Simulation summary

compound, space group, functional, atomic volume [Å^3/atom], experiment
enargite Cu₃AsS₄, -, r²SCAN, 18, volume 18.27 Å³/atom (diffraction)
ZnS, "R3m, rhombohedral", B3LYP, 21, "volume 19.85 Å³/atom (15-layer polytype, diffraction)"
BaSe3, P-421m, HSE, 29, volume 28.15 Å³/atom (diffraction)
Cd2AuGaSe4, Cm, r2SCAN+rVV10, 25, -
alpha-CF₄, "C2/c, monoclinic", rev-vdW-DF2, 13, volume 13.32 Å³/atom (diffraction)
ZrTa₃N₄, "Pm3̄m, cubic", r²SCAN, 11, -
Lu₃Au₃Sb₄, "I4̄3d, cubic", HSE, 23, -
ZnIn₂SiN₄, "I4̄2m, tetragonal", r²SCAN, 13, -